tetradymite-type Bi2TeSe2 (R-3m): theory against experiment

Density
- calculated, DFT (PBE): 6.9 g/cm³
- lab: 7.94 g/cm³ (tetradymite structure, from X-ray cell)

Volume
- calculated, DFT (PBE): 33.87 Å³/atom
- lab: 29.43 Å³/atom (diffraction)

Formation energy
- calculated, DFT (PBE): -0.313 eV/atom
- lab: -128 kJ/mol, or -0.265 eV/atom (formation enthalpy)